Calculations on Al2NiRh (space group Cmmm, orthorhombic) with MACE-MPA-0 (machine-learned potential) yield a mean atomic volume of 12.9 A^3/atom.
With LDA, we obtain for α-tin (space group Fd-3m, cubic) a mean atomic volume of 33.7 A^3/atom. In experiments on it, the volume is 34.19 Å³/atom (diffraction).
Calculations on HInO2 (space group R3m) with PBEsol yield a mean atomic volume of 10.8 A^3/atom. Experiment gives HInO2 (Pmn21) a volume of 9.80 Å³/atom (diffraction).
Calculations on SiSe2 (space group P6322) with r2SCAN yield a mean atomic volume of 34.0 A^3/atom. In experiments on SiSe2 (Ibam), the volume is 28.25 Å³/atom (diffraction).
Calculations on Al2GeZr (space group I4/mmm, tetragonal) with LDA yield a mean atomic volume of 16.6 A^3/atom.
With GFN1-xTB (tight binding), we obtain for Pt2S2Se4Ti (space group P3m1, trigonal) (remark: doubtful: it relaxed to a cell whose proportions differ from the given one's by over 8%) a mean atomic volume of 17.9 A^3/atom.
Calculations on cesium magnesium bromide (space group P6_3/mmc, hexagonal) with HSE06 yield a mean atomic volume of 34.2 A^3/atom.
With r2SCAN, we obtain for O9YZr4 (space group P1, triclinic) (10 GPa) a mean atomic volume of 11.7 A^3/atom.
With HSE06, we obtain for AsBi2In4P (space group I-4, tetragonal) (under biaxial strain of +0.75% in the (001) plane) a mean atomic volume of 32.4 A^3/atom.
Calculations on V3B4 (space group Immm) (-1% uniaxial strain along [100]) with PBEsol yield a mean atomic volume of 8.3 A^3/atom. As measured, unstrained V3B4 (Immm) has a volume of 8.62 Å³/atom (295 K, diffraction).
With HSE06, we obtain for CsBe4P3 (space group P4/mmm) a mean atomic volume of 17.0 A^3/atom.
Calculations on ClCsHRb (space group R3m, rhombohedral) (under biaxial strain of +0.8% in the (0001) plane) with PET-OMat-S (machine-learned potential) yield a mean atomic volume of 36.2 A^3/atom.
With r2SCAN, we obtain for C2Ta2Ti (space group Immm, orthorhombic) a mean atomic volume of 12.7 A^3/atom.
Calculations on CGe8Si (space group Imm2, orthorhombic) with PBEsol yield a mean atomic volume of 20.1 A^3/atom.
With MACE-MPA-0 (machine-learned potential), we obtain for LaOPZn (space group R-3m, rhombohedral) (under uniaxial strain of -1.5% in the [11-20] direction) a mean atomic volume of 18.5 A^3/atom.
Calculations on Ba2IrO4 (space group I4/mmm) (-1% biaxial strain in the (110) plane) with PET-MAD-S 1.6 (machine-learned potential) yield a mean atomic volume of 15.1 A^3/atom.
Calculations on GeSb2Sc2Te7 (space group P-3m1, trigonal) (under biaxial strain of +2% in the (0001) plane) with r²SCAN+rVV10 yield a mean atomic volume of 31.5 A^3/atom.
Calculations on Hg2Se3TeZn2 (space group Cm, monoclinic) (under biaxial strain of +2.4% in the (001) plane) with r2SCAN yield a mean atomic volume of 27.9 A^3/atom.
Calculations on ZrScAu2 (space group P4mm) with r²SCAN-L yield a mean atomic volume of 20.1 A^3/atom.
Calculations on As2B2GaN (space group P3m1, trigonal) with HSE06 yield a mean atomic volume of 13.0 A^3/atom.
Calculations on Si7Sn (space group P3m1, trigonal) (under uniaxial strain of -1.6% in the [1-100] direction) with PBEsol yield a mean atomic volume of 21.4 A^3/atom.
Calculations on magnesium molybdate (space group I4_1/a, tetragonal) with PET-MAD-S 1.6 (machine-learned potential) yield a mean atomic volume of 10.9 A^3/atom. In the lab, MgMoO4 (C2/m) shows a volume of 13.23 Å³/atom (293 K, diffraction).
With PET-OMat-S (machine-learned potential), we obtain for Cu2InTa (space group Fm-3m, cubic) (under biaxial strain of +3% in the (110) plane) a mean atomic volume of 16.1 A^3/atom.
With r²SCAN+D3(BJ), we obtain for Au2MgO4Si (space group C2/m, monoclinic) a mean atomic volume of 11.2 A^3/atom.
With PBEsol, we obtain for cobalt distannide (space group I4/mcm, tetragonal) (under uniaxial strain of +3% in the [110] direction) a mean atomic volume of 18.0 A^3/atom. Experimentally, unstrained CoSn2 (I4/mcm) has a volume of 18.42 Å³/atom (diffraction).
With r2SCAN, we obtain for Al8Ir2RhTi (space group P4/mmm, tetragonal) a mean atomic volume of 17.6 A^3/atom.
With PBEsol, we obtain for LiCuO (space group I4/mmm) a mean atomic volume of 11.2 A^3/atom. Experimentally, LiCuO (I4/mmm) has a volume of 11.50 Å³/atom (diffraction).
With r²SCAN+D3(BJ), we obtain for tantalum disulfide (space group R-3m, rhombohedral) a mean atomic volume of 19.7 A^3/atom. Experiment gives TaS2 (Fmm2) a volume of 35.06 Å³/atom (diffraction).
Calculations on NbCuIn2 (space group P4/mmm) with MACE-MPA-0 (machine-learned potential) yield a mean atomic volume of 18.1 A^3/atom.
With r²SCAN+rVV10, we obtain for Co4HfZrSi4 (space group Cmmm) a mean atomic volume of 13.1 A^3/atom.
With AM05, we obtain for AsCs2Rb (space group Fm-3m, cubic) a mean atomic volume of 42.3 A^3/atom.
With WC, we obtain for Ga2MgSe2Te2 (space group C2, monoclinic) a mean atomic volume of 28.6 A^3/atom.